How well do first-principles methods describe Na3Ca3AlAs4 (P63mc)?

Lattice constant a
- calculated, DFT-r2SCAN: 9.391 Å
- lab: 9.399 Å (diffraction)

Volume
- calculated, DFT-HSE06: 25.12 Å³/atom
- calculated, r2SCAN+rVV10: 24.68 Å³/atom
- calculated, DFT-r2SCAN: 24.98 Å³/atom
- lab: 25.07 Å³/atom (diffraction)

Lattice constant c
- calculated, DFT-r2SCAN: 7.194 Å
- lab: 7.21 Å (diffraction)